DFT results

compound, space group, case, expt., theory, remark, result
Na2PdH4, #139, -, -, PBE0, -, theoretical band gap 4.19 eV
ZrTiCu, I4mm, -, -, the RPA on formation and cohesion (on PBEsol's orbitals), -, cohesive energy by the RPA 4.65 eV per atom
manganese selenite (MnSeO3), #62, -, -, a study of an altermagnet's splitting in HSE06 (with r²SCAN+U's k-mesh correction), from a coarse k-mesh, mean altermagnetic splitting in HSE06 0.014 eV
Ba2Bi2O2Se3, #12, -, -, G0W0 with spin-orbit coupling, -, theoretical band gap 1.76 eV
β-NaCaAlF6, -, -, -, DFT (r2SCAN), -, formation energy -3.83 eV/atom
elpasolite cesium silver bismuth chloride, -, -, "volume 31.43 Å³/atom (293 K, diffraction)", DFT-PBE, -, volume 32.9 Å³/atom
UNiGa5, #123, -, -, DFT (r2SCAN), -, density 8.86 g/cm³; energy above competing phases -17 meV/atom; cohesive energy 3.88 eV/atom; states at Fermi level 0.48 per eV per atom
Mn(HCO3)2, P21/c, -, -, r²SCAN+U+rVV10, -, theoretical least direct gap 4.60 eV
manganese hexafluorotitanate (MnTiF6), #148, -, -, r²SCAN+U, -, theoretical least direct gap 2.80 eV
TlCrCl3, C2/c, -, -, r²SCAN+U, -, density 4.58 g/cm³; energy above competing phases -9 meV/atom
ReGa2Ge, P42nm, no spin, -, DFT-PBE, -, density 8.84 g/cm³; cohesive energy 4.29 eV/atom; states at Fermi level 0.01 per eV per atom
La2Hg3Ga, #191, -, -, DFT (r2SCAN), -, theoretical band gap 0.00 eV